Simulation summary

TaVAu4Ni2 [C222] (on the lattice of TaVPt4Ni2) was studied in HSEsol, where its near-Fermi-level density of states (DOS, window half-width ≈ 0.2 eV) equals 0.250 states/eV per atom, its degree of spin polarisation around E_F equals 17.44 % and its maximum local spin moment equals 2.218 Bohr magnetons. Within r²SCAN, Au5AgP [P4/mmm, No. 123] is found to have a near-Fermi-level density of states (DOS, window half-width ≈ 0.2 eV) of 0.314 states/eV per atom. Within HSE, Mn4ZnGaN2 [P-6m2] is found to have a near-Fermi-level density of states (DOS, window half-width ≈ 0.2 eV) of 0.240 states/eV per atom, a degree of spin polarisation around E_F of 45.82 % and a maximum local spin moment of 4.059 Bohr magnetons. CoPtAgCu [Pmm2] (on the lattice of CoNiAgCu) was studied in r2SCAN+rVV10, where its near-Fermi-level density of states (DOS, window half-width ≈ 0.2 eV) equals 0.482 states/eV per atom, its average Fermi velocity equals 5.072 10⁵ m/s, its degree of spin polarisation around E_F equals -35.94 % and its maximum local spin moment equals 2.013 Bohr magnetons. MnZr3Sc3Sb2 [P-62m, No. 189] (at 2 gigapascals) was studied in GGA-PBEsol, where its near-Fermi-level density of states (DOS, window half-width ≈ 0.2 eV) equals 1.247 states/eV per atom, its degree of spin polarisation around E_F equals 4.91 % and its maximum local spin moment equals 0.418 Bohr magnetons. Within SCAN, SrZrFe4Ge4 [C2/m] (spins ferromagnetic) is found to have a near-Fermi-level density of states (DOS, window half-width ≈ 0.2 eV) of 0.501 states/eV per atom, a degree of spin polarisation around E_F of -13.73 % and a maximum local spin moment of 2.472 Bohr magnetons. GaIn3BP5 [R3m, No. 160] was studied in GGA-PBEsol, where its near-Fermi-level density of states (DOS, window half-width ≈ 0.2 eV) equals 0.033 states/eV per atom. fct PtCo ((001) in-plane biaxial strain of -0.75%) was studied in HSE03 (remark: doubtful: the run may have ended in a false, metastable or unconverged electronic or spin state), where its near-Fermi-level density of states (DOS, window half-width ≈ 0.2 eV) equals 0.406 states/eV per atom, its degree of spin polarisation around E_F equals -40.60 % and its maximum local spin moment equals 2.449 Bohr magnetons. Experiment gives PtCo (P4/mmm) an ordered moment of 1.7 μB (for Co, on a powder). Within r²SCAN, Ti2Zn3Rh3 [R-3m] is found to have a near-Fermi-level density of states (DOS, window half-width ≈ 0.2 eV) of 0.995 states/eV per atom. Fe2NiSn3 [Cmmm] was studied in PBEsol+SOC, where its near-Fermi-level density of states (DOS, window half-width ≈ 0.2 eV) equals 0.738 states/eV per atom, its maximum local spin moment equals 1.715 Bohr magnetons and its largest absolute orbital contribution to an atom's magnetic moment equals 0.075 Bohr magnetons. Within HISS, Al8Mo [I4/mmm, No. 139] is found to have a near-Fermi-level density of states (DOS, window half-width ≈ 0.2 eV) of 0.411 states/eV per atom. Within vdW-DF-C09, CaPdCuGa2 [I-4m2] (at 7.5 GPa) is found to have a near-Fermi-level density of states (DOS, window half-width ≈ 0.2 eV) of 0.494 states/eV per atom. Cu3Se2 [R32, No. 155] was studied in GGA-PBEsol, where its near-Fermi-level density of states (DOS, window half-width ≈ 0.2 eV) equals 0.809 states/eV per atom, its G_H equals 22.95 GPa, its VRH Young's modulus equals 63.19 GPa, its C11 equals 121.3 GPa, its C12 equals 66.39 GPa and its C13 equals 71.00 GPa. Within r2SCAN+rVV10, AuSrGe2 [Cmcm, No. 63] ((001) in-plane biaxial strain of +2%) is found to have a near-Fermi-level density of states (DOS, window half-width ≈ 0.2 eV) of 0.325 states/eV per atom. Y3Cu2Au [P4/mmm] was studied in r²SCAN, where its near-Fermi-level density of states (DOS, window half-width ≈ 0.2 eV) equals 0.527 states/eV per atom. Lu2YAs3 [I4/mmm, No. 139] was studied in HSE, where its near-Fermi-level density of states (DOS, window half-width ≈ 0.2 eV) equals 0.056 states/eV per atom. Within rSCAN, Hg2Cd2KSb3 [R-3m, No. 166] is found to have a near-Fermi-level density of states (DOS, window half-width ≈ 0.2 eV) of 0.042 states/eV per atom. PbGe3 [P-4m2, No. 115] was studied in BLYP, where its near-Fermi-level density of states (DOS, window half-width ≈ 0.2 eV) equals 0.195 states/eV per atom and its average Fermi velocity equals 5.809 10⁵ m/s. Within r²SCAN, Sn4PdRhBa2 [Amm2, No. 38] (+3% biaxial strain in (100), no Poisson relaxation) (remark: doubtful: the k-mesh, or the interpolation on it, may be too coarse) is found to have a near-Fermi-level density of states (DOS, window half-width ≈ 0.2 eV) of 0.476 states/eV per atom. PdCo [Pnma, No. 62] was studied in r²SCAN, where its near-Fermi-level density of states (DOS, window half-width ≈ 0.2 eV) equals 0.615 states/eV per atom, its degree of spin polarisation around E_F equals -63.81 % and its maximum local spin moment equals 2.174 Bohr magnetons. Measurements on PdCo (alloy, Fm-3m) find an ordered moment of 2 μB (for Co, neutron diffuse scattering). Al7Ti [Fm-3m, No. 225] ((001) in-plane biaxial strain of -1%) was studied in GGA-PBEsol, where its near-Fermi-level density of states (DOS, window half-width ≈ 0.2 eV) equals 0.644 states/eV per atom, its E_strain equals 1.380 meV atom⁻¹ and its average in-plane stress (tensile positive) equals -1.358 GPa. AlPd8 [I4/mmm, No. 139] was studied in GGA-PBEsol, where its near-Fermi-level density of states (DOS, window half-width ≈ 0.2 eV) equals 1.073 states/eV per atom. CdMgSTe [I-4m2] (at 6 GPa) was studied in PBEsol+D3(BJ), where its near-Fermi-level density of states (DOS, window half-width ≈ 0.2 eV) equals 0.106 states/eV per atom. Ni3YB2 [P6/mmm, No. 191] was studied in GGA-PBEsol, where its near-Fermi-level density of states (DOS, window half-width ≈ 0.2 eV) equals 0.613 states/eV per atom, its G_H equals 98.85 GPa, its VRH Young's modulus equals 255.3 GPa, its C11 equals 317.1 GPa, its C12 equals 129.1 GPa and its C13 equals 160.1 GPa.